Computed values

BEEF-vdW run on ordered Ag2CdSn0.5Ge0.5S4 (space group Pm), at a pressure of 4.5 GPa finished: average electron effective mass = 0.15 m_e
PBEsol run on InRu2P (space group Cmcm) finished: heat of formation = -0.4 eV/atom
HSE06 run on D0a Cu3Ti finished: theoretical electronic band gap = 0.0 eV
PBEsol run on ordered Cd0.6Zn0.4S0.2Te0.8 (space group Cm) finished: cell volume per atom = 29 Å^3/atom
HSE06 run on AuNi2IO6 (space group R3) (remark: doubtful) finished: theoretical electronic band gap = 1.2 eV
r2SCAN run on PtRhNiAl3 (space group P4mm), +2.4% uniaxial deformation along [110] finished: avg. transverse strain ε_T = -0.819 %
r2SCAN run on NbV2Si (space group Ama2), (100) in-plane biaxial strain of +1% finished: largest V–ligand distance in the first coordination shell = 2.988 Å, lattice strain perpendicular to the (100) planes = -0.789 %
PBE run on Ba-122 (Ba122) finished: cell volume per atom = 20 Å^3/atom; vs observed: volume 20.43 Å³/atom (293 K, diffraction)
HSE06 run on Rb3NbO4 (space group I-42m) finished: heat of formation = -2.2 eV/atom
PET-OMat-S (machine-learned potential) run on LuCrB4 (space group Cmmm) finished: cell volume per atom = 9 Å^3/atom
r2SCAN run on Ba6MgLi (space group I4/mmm) finished: heat of formation = 0.0 eV/atom
WC run on Sr6CSeCl6 (space group P4/mmm) (remark: without LO-TO splitting) finished: highest-frequency Γ mode without LO–TO splitting = 452 1/cm